Within DFT-HSE06, the barium strontium calcium sulfide BaSr3Ca2S6 (No. 8) is found to have a volume of 26.9 Å³ per atom.
Within r²SCAN+D3(BJ)-ATM, KAlSiO4 (I-4) is found to have a volume of 15.2 Å³ per atom. In the lab, KAlSiO4 (P63) shows a volume of 14.32 Å³/atom (diffraction).
Within DFT-PBEsol, ordered In0.25Ga0.5Al0.25Sb (No. 111) is found to have a volume of 30.1 Å³ per atom.
Within GAM, intermetallic Ag3Al (No. 187) is found to have a volume of 17.9 Å³ per atom.